P substituting for Se (next to 3 Ge) in SnGe3Se3Te (Pm) (8.33% P) was studied in rev-vdW-DF2, where its a equals 4.441 angstrom, its cell length b equals 3.994 angstrom, its unit cell dimension c equals 11.40 angstrom, its mean dopant–neighbour distance over the 3 closest atoms equals 2.450 angstrom and its ΔV_atom/V_atom equals -1.797 %. Within DFT (PBE), cubic Ga₃BAs₄ (P4̄3m) is found to have an a of 5.531 angstrom. Measurements on CaPd2Si2 (I4/mmm) find a = 4.22, c = 9.77 Å. CaPd2Si2 (I4/mmm) was studied in DFT (PBEsol), where its a equals 4.161 angstrom, its unit cell dimension c equals 9.853 angstrom, its mass density equals 6.017 g cm⁻³, its average nearest-neighbour interatomic distance equals 2.562 angstrom and its smallest interatomic separation equals 2.378 angstrom. Within DFT (PBE), a Ga dopant on a Si site in beta-cristobalite silicon(IV) oxide (I4̄2d) (+1% biaxial strain in the (001) plane, 1/8 doping) is found to have an a of 5.092 angstrom, a unit cell dimension c of 7.573 angstrom, a mean dopant–neighbour distance over the 4 closest atoms of 1.826 angstrom and a ΔV_atom/V_atom of 3.235 %. monoclinic MgZn₂O₃ (Cm) was studied in DFT (LDA), where its a equals 11.64 angstrom, its cell length b equals 3.222 angstrom and its unit cell dimension c equals 7.565 angstrom. trigonal ordered Mg₀.₅Cd₀.₅Te (P3m1) was studied in DFT (r2SCAN), where its a equals 4.604 angstrom and its unit cell dimension c equals 7.518 angstrom. A C dopant on a N site (site 2 of 3) in monoclinic YSc₄InN₆ (C2) (1 in every 18 substituted) was studied in DFT (PBE), where its a equals 5.671 angstrom, its cell length b equals 9.798 angstrom, its unit cell dimension c equals 5.676 angstrom, its mean dopant–neighbour distance over the 6 closest atoms equals 2.328 angstrom and its ΔV_atom/V_atom equals 0.657 %. When TlVO3 (Pbcm) is measured, a = 5.16, b = 11.22, c = 5.73 Å (X-ray diffraction, on the paper's own axes) and the density is 6.09 g/cm³ (290 K). orthorhombic thallium(I) metavanadate (Pbcm) was studied in DFT (PBEsol), where its a equals 5.168 angstrom, its cell length b equals 10.96 angstrom, its unit cell dimension c equals 5.761 angstrom, its mass density equals 6.177 g cm⁻³, its average nearest-neighbour interatomic distance equals 1.906 angstrom and its smallest interatomic separation equals 1.638 angstrom. Within DFT (PBEsol), a Se dopant on a F site in rhombohedral lead difluoride (R3̄m) (-3% biaxial strain in the (111) plane, 1/16 doping) is found to have an a of 4.041 angstrom, a unit cell dimension c of 11.54 angstrom, a mean dopant–neighbour distance over the 10 closest atoms of 3.070 angstrom and a ΔV_atom/V_atom of 9.089 %. Within DFT (r2SCAN), fluorite-type Al2Cu (Fm-3m) is found to have an a of 5.733 angstrom. A Cd dopant on a Sr site in NaCl-type strontium monoxide (1 in every 16 substituted) was studied in DFT (PBEsol), where its a equals 5.107 angstrom, its mean dopant–neighbour distance over the 6 closest atoms equals 2.521 angstrom and its ΔV_atom/V_atom equals -1.540 %. Ta substituting for Nb (site 1 of 3) in WNb3 (Pmmm) (under -0.8% of biaxial strain in the (100) plane ({110} on the underlying cubic axes), 8.33% Ta) was studied in DFT (PBEsol), where its a equals 3.211 angstrom, its cell length b equals 4.538 angstrom, its unit cell dimension c equals 4.626 angstrom, its mean dopant–neighbour distance over the 8 closest atoms equals 2.802 angstrom and its ΔV_atom/V_atom equals -0.004 %. Experiment gives Ni2MnSn (Fm-3m) a = 6.05 Å (L2_1 Heusler). Heusler Ni₂MnSn was studied in DFT (PBEsol), where its a equals 5.963 angstrom, its mass density equals 9.119 g cm⁻³, its average nearest-neighbour interatomic distance equals 2.582 angstrom and its smallest interatomic separation equals 2.582 angstrom. In the lab, Au5Sn (R32) shows a = 5.092, c = 14.333 Å (diffraction). Within DFT (LDA), Au5Sn (R32) is found to have an a of 5.025 angstrom and a unit cell dimension c of 14.39 angstrom. As measured, InP (F-43m) has a = 5.86 Å (single crystal, 300 K) and a density of 4791 kg/m³ (sphalerite). Within DFT (PBE), zinc-blende indium monophosphide is found to have an a of 5.961 angstrom, a mass density of 4.573 g cm⁻³, an average nearest-neighbour interatomic distance of 2.581 angstrom and an average bond length from In to its 4 closest atoms of 2.581 angstrom. orthorhombic Ti₃WCN (Imm2) was studied in DFT (PBE), where its a equals 4.144 angstrom, its cell length b equals 4.284 angstrom, its unit cell dimension c equals 8.707 angstrom, its mass density equals 7.593 g cm⁻³, its average nearest-neighbour interatomic distance equals 2.052 angstrom and its smallest interatomic separation equals 2.015 angstrom. Within DFT (PBEsol), a Ba dopant on a K site (19-fold site) in orthorhombic K₂Ag₈Te₃Se₃ (Pmm2) (1 in every 4 substituted) is found to have an a of 4.268 angstrom, a cell length b of 10.59 angstrom, a unit cell dimension c of 8.646 angstrom, a mean dopant–neighbour distance over the 19 closest atoms of 3.877 angstrom and a ΔV_atom/V_atom of -0.116 %. When Ge (P63/mmc) is measured, a = 3.986, c = 6.577 Å (nanostructure, synchrotron X-ray diffraction). When Ge (diamond, Fd-3m) is measured, the density is 5.35 g/cm³ (293 K). Within DFT (PBEsol), 2H-germanium is found to have an a of 4.006 angstrom, a unit cell dimension c of 6.604 angstrom, a mass density of 5.257 g cm⁻³, an average nearest-neighbour interatomic distance of 2.457 angstrom and a smallest separation between two non-hydrogen atoms of 2.457 angstrom. A Pb dopant on a Ga site in trigonal In₂GaAlP₄ (P3m1) (1 in every 4 substituted) was studied in DFT (PBE), where its a equals 4.092 angstrom, its unit cell dimension c equals 13.39 angstrom, its mean dopant–neighbour distance over the 4 closest atoms equals 2.701 angstrom and its ΔV_atom/V_atom equals 2.695 %. An In dopant on a Zn site in monoclinic ZnN₂H₄Se (P2₁) (1 in every 4 substituted) was studied in DFT (PBEsol), where its a equals 3.961 angstrom, its cell length b equals 6.601 angstrom, its unit cell dimension c equals 7.221 angstrom, its mean separation between the doped site and its nearest neighbour (NN) equals 2.355 angstrom and its ΔV_atom/V_atom equals 5.848 %. O substituting for F in matlockite-type SrFCl (P4/nmm) (12.5% O) was studied in DFT (r2SCAN), where its a equals 4.161 angstrom, its unit cell dimension c equals 6.912 angstrom, its mean dopant–neighbour distance over the 4 closest atoms equals 2.521 angstrom and its ΔV_atom/V_atom equals 0.601 %. Cd substituting for Al (site 1 of 2) in GaAl4Sb5 (Cm) (1 in 12) was studied in DFT (PBEsol), where its a equals 7.536 angstrom, its cell length b equals 21.85 angstrom, its unit cell dimension c equals 4.354 angstrom, its mean dopant–neighbour distance over the 4 closest atoms equals 2.755 angstrom and its ΔV_atom/V_atom equals 0.678 %. A Sb dopant on a Ge site (site 2 of 7) in trigonal ordered Ge₀.₈₇₅Si₀.₁₂₅ (P3m1) (1 in every 28 substituted) was studied in DFT (PBEsol), where its a equals 4.027 angstrom, its unit cell dimension c equals 13.12 angstrom, its mean dopant–neighbour distance over the 4 closest atoms equals 2.630 angstrom and its ΔV_atom/V_atom equals 2.228 %. Within r2SCAN+D3(BJ), an I dopant on a Se site (next to 2 Mo and 1 W) in orthorhombic ordered W₀.₅Mo₀.₅Se₂ (Pmma) (1 in every 16 substituted) is found to have an a of 13.16 angstrom, a cell length b of 3.315 angstrom, a unit cell dimension c of 5.739 angstrom, a mean dopant–neighbour distance over the 3 closest atoms of 2.785 angstrom and a ΔV_atom/V_atom of 1.714 %. Within DFT (PBE), Nb substituting for Ti (site 2 of 2) in HfTi3O8 (Immm) (16.7% Nb) is found to have an a of 6.118 angstrom, a cell length b of 6.683 angstrom, a unit cell dimension c of 6.689 angstrom, a mean dopant–neighbour distance over the 6 closest atoms of 2.007 angstrom and a ΔV_atom/V_atom of 1.756 %. Within DFT (r2SCAN), trigonal SnSi₅ (P3m1) is found to have an a of 3.976 angstrom, a unit cell dimension c of 9.779 angstrom, a mass density of 3.214 g cm⁻³, an average nearest-neighbour interatomic distance of 2.386 angstrom and a smallest separation between two non-hydrogen atoms of 2.339 angstrom. Within DFT (PBEsol), WSiC2 (P3m1) is found to have an a of 3.090 angstrom and a unit cell dimension c of 5.588 angstrom. Within PBE+D3(BJ), MoVS2Te2 (P3m1) is found to have an a of 3.329 angstrom and a unit cell dimension c of 12.75 angstrom. Within DFT (PBE), a slab cut parallel to the (110) plane of indium monoantimonide (~12 Å thick) is found to have an a of 4.693 angstrom, a cell length b of 6.636 angstrom, an average nearest-neighbour interatomic distance of 2.859 angstrom and a vertical distance between the top and bottom atoms of 9.926 angstrom. Within DFT (PBEsol), trigonal ZrTi₂N₃ (P3̄m1) is found to have an a of 3.061 angstrom, a unit cell dimension c of 7.488 angstrom, a mass density of 6.258 g cm⁻³, an average nearest-neighbour interatomic distance of 2.145 angstrom and a smallest interatomic separation of 2.125 angstrom. rhombohedral ordered Sn₀.₅Ge₀.₅ (R3̄m) was studied in DFT (PBEsol), where its a equals 4.321 angstrom, its unit cell dimension c equals 21.18 angstrom, its mass density equals 5.568 g cm⁻³, its average nearest-neighbour interatomic distance equals 2.556 angstrom and its smallest separation between two non-hydrogen atoms equals 2.465 angstrom. Within DFT (PBEsol), an As dopant on a Si site (site 3 of 3) in triclinic ordered Ge₀.₆₂₅Si₀.₃₇₅ (P1) (1 in every 12 substituted) is found to have an a of 3.969 angstrom, a cell length b of 6.843 angstrom, a unit cell dimension c of 6.849 angstrom, a mean dopant–neighbour distance over the 4 closest atoms of 2.492 angstrom and a ΔV_atom/V_atom of 0.646 %.